With r²SCAN+rVV10, we obtain for the (10-12) surface of K3LiCuSiAs3 [P-6] a surface energy of 0.61 J/m².

Calculations on a (0001)-oriented Zn5Pd5Sb surface [No. 156] with r²SCAN+rVV10 yield a surface energy of 0.99 J/m².

Calculations on vanadium(IV) oxide(M1) [No. 14] (temperature: 300) with Boltzmann equation in r²SCAN+U (remark: without scattering by spins) yield a mean lattice thermal conductivity in r2SCAN+U at 300 K of 5.50 W/(m K), a lattice thermal conductivity in its worst direction at 300 K by the Boltzmann equation in r2SCAN+U of 5.07 W/(m K) and a ratio of the best direction's lattice thermal conductivity to the worst's at 300 K by the Boltzmann equation in r2SCAN+U of 1.18. Experimentally, it has a thermal conductivity of 3.5 W/(m K) (polycrystal, 99% dense, 295 K, laser flash).

With r²SCAN, for the best-conducting or the mean polarisation, we obtain for GaBiO2 [No. 166] (remark: above a zero of ε1 at 5.46 eV that is too damped to count) an energy of the lowest plasmon for the best-conducting or the mean polarisation of 12.32 eV.

Calculations on In4RbAs4 [No. 164] with r²SCAN yield a density of 5.17 g/cm³, an energy above competing phases of 56 meV/atom, a cohesive energy of 2.82 eV/atom and a states at Fermi level of 0.29 per eV per atom.

With Boltzmann equation in PET-MAD, on a structure that the potential relaxed and DFT didn't, we obtain for Ga3ScO3N2 [No. 194] (temperature: 300) a share of the lattice thermal conductivity that is tunnelling between modes at 300 K by the Boltzmann equation in a learned potential of 1.63 %, a share of the heat-carrying phonons' scattering that is by four-phonon collisions at 300 K by the Boltzmann equation in a learned potential of 5.2 %, a free path beyond which half of the heat is carried at 300 K by the Boltzmann equation in a learned potential of 66.0 nm, a lattice thermal conductivity along a at 300 K by the Boltzmann equation in a learned potential of 28.75 W/(m K), a lattice thermal conductivity along b at 300 K by the Boltzmann equation in a learned potential of 28.75 W/(m K) and a lattice thermal conductivity along c at 300 K by the Boltzmann equation in a learned potential of 15.64 W/(m K).

Calculations on perovskite strontium hafnium sulfide [No. 62] (gap: G0W0, wavelength: 248, thickness: 500) with G₀W₀@r²SCAN yield a computed band gap by G0W0 to which the spectrum is moved of 2.67 eV.

Calculations on IrAlMgS4 [No. 74] (temperature: 300) with Boltzmann equation in PET-MAD, on a structure that the potential relaxed and DFT didn't yield a share of the lattice thermal conductivity that is tunnelling between modes at 300 K by the Boltzmann equation in a learned potential of 1.59 %, a share of the heat-carrying phonons' scattering that is by four-phonon collisions at 300 K by the Boltzmann equation in a learned potential of 3.5 %, a free path beyond which half of the heat is carried at 300 K by the Boltzmann equation in a learned potential of 122.2 nm, a lattice thermal conductivity along a at 300 K by the Boltzmann equation in a learned potential of 18.62 W/(m K), a lattice thermal conductivity along b at 300 K by the Boltzmann equation in a learned potential of 11.52 W/(m K) and a lattice thermal conductivity along c at 300 K by the Boltzmann equation in a learned potential of 14.24 W/(m K).

Calculations on Ni2TaTeSe [No. 62] with r²SCAN yield a plasma energy in r2SCAN of 2.89 eV, a resistivity at 300 K of a square wire 8 nm wide in r2SCAN of 54.8 μΩ cm, a phonon-limited resistivity at 77 K by Ziman's formula in r2SCAN of 13.83 μΩ cm, a Drude lifetime of the electrons at 300 K in r2SCAN of 8.0 fs, a rise of the phonon-limited resistivity with temperature at 300 K in r2SCAN of 0.351 % per K and a ratio of the highest to the lowest resistivity by direction of 47.32.

With r²SCAN, we obtain for a (321)-oriented W3Ge surface [No. 223] a surface energy of 2.53 J/m².

With r²SCAN, of the electrons alone, at long wavelengths, we obtain for Zn7Ba3O10 [No. 36] a birefringence of 0.028 and a refractive index of 2.051.

Calculations on the (013) surface of YMgAlB6 [Pmma] with r²SCAN yield a work function of 3.87 eV.